First-principles data

formula	space group	case	measured	theory	result
Na₂CuBe₃P₃ (sodium copper beryllium phosphide)	Cm	-	-	r2SCAN+rVV10	calculated E_g^dir 1.36 eV
CoWCl₅ (cobalt tungsten chloride)	C222₁	-	-	r2SCAN+U+rVV10	average volume per atom 24 A^3/atom
YRuZnH₆ (yttrium ruthenium zinc hydride)	F-43m	-	-	r2SCAN	calculated band-gap energy 0.0 eV
CoGeO₃	R-3	-	-	r2SCAN	net magnetic moment μ 0.0 μ_B/atom
F₈H₄O₂P₄	P2	-	-	r2SCAN+rVV10	calculated band-gap energy 5.2 eV
intermetallic Cs₄PdSn₄	C2/c	-	-	PBE	average volume per atom 44 A^3/atom
IIrTe₂	P2₁/c	-	-	r2SCAN+rVV10	net magnetic moment μ 0.0 μ_B/atom
NaLi₂AlF₆ (sodium lithium aluminum fluoride)	R3	-	-	DD-r2SCANH	excess of the smallest direct bandgap over the fundamental bandgap at the DD-r2SCANH level 0.09 eV
AsCsNiO₄	R-3	-	-	r2SCAN+U	net magnetic moment μ 0.0 μ_B/atom
Li2CrO4	I-4	no spin	-	PBE	calculated E_g^dir 2.94 eV
Cs₂MnO₃ (cesium manganese oxide)	Cmcm	-	-	r2SCAN+U	average volume per atom 21 A^3/atom
Gd2Pd5Ag	P4/mmm	-	-	r2SCAN	average volume per atom 18 A^3/atom
intermetallic Fe₃Pt	R-3m	transition: Curie	-	PBE linear response, mean field	Curie temperature T_C in the mean-field approximation (linear-response method) 1635 K
Rb2TiF6	P-3m1	-	-	HSE06	calculated band-gap energy 7.2 eV
LiHB2O4	P1	-	-	r2SCANh	net magnetic moment μ 0.0 μ_B/atom
ZrCo	Cmcm	no spin	ZrCo (Pm-3m): bulk modulus 140 GPa (polycrystal, 296 K, ultrasonic)	r2SCAN	bulk modulus B 148 GPa